First-principles data

According to HSE06, Ti2NbWCo2 [I4/mmm] has a calculated band gap of 0.00 eV.
According to HSE06, the (11-20) ordered In₀.₈Al₀.₂P₀.₈Sb₀.₂ surface [No. 8] (8.4 Å thick layer) has a calculated band gap of 1.71 eV.
According to HSE06, Sc₅Ni₄Zn [No. 123] has a calculated band gap of 0.00 eV.
At the LDA level, SrCaBi2O6 [R3] shows a calculated band gap of 0.66 eV.
According to EV93, the (001) TaRh₂ surface [No. 141] (17.9 Å thick layer) has a calculated band gap of 0.00 eV.
According to LDA, the (11-20) YZnAsO surface [No. 166] (5.9 Å thick layer) has a calculated band gap of 1.11 eV. When bulk YZnAsO (P4/nmm) is measured, the band gap is 1.9 eV (optical).
According to AM05, SrCuGa6 [P4/mmm] has a calculated band gap of 0.00 eV.
According to EV93, Zr3GeO [Cmcm] has a calculated band gap of 0.00 eV.
At the HISS level, the (11-20) MgLu₂TiO₆ surface [No. 148] (10.9 Å thick layer) shows a calculated band gap of 5.79 eV.
According to optB88-vdW, RuAg₆Pd₂ [No. 71] has a calculated band gap of 0.00 eV.
At the r2SCAN level, the (001) Pt₃Si surface [No. 62] (5.5 Å thick layer) shows a calculated band gap of 0.00 eV.
At the HSE06 level, the (100) surface of YbNi2Si2 [I4/mmm] (7.8 Å film) shows a calculated band gap of 0.00 eV.
According to HSE06, PdCuAl2 [Fm-3m] has a calculated band gap of 0.00 eV.
At the HISS+SOC level, the (11-20) surface of InAsF6 [R-3] (11.4 Å film) shows a calculated band gap of 5.27 eV.
According to HSE06, the (110) surface of Ir2ZnAl [Fm-3m] (8.5 Å film) has a calculated band gap of 0.00 eV.
According to r2SCAN, Sr2LaAl2Ge4 [C2/m] has a calculated band gap of 0.00 eV.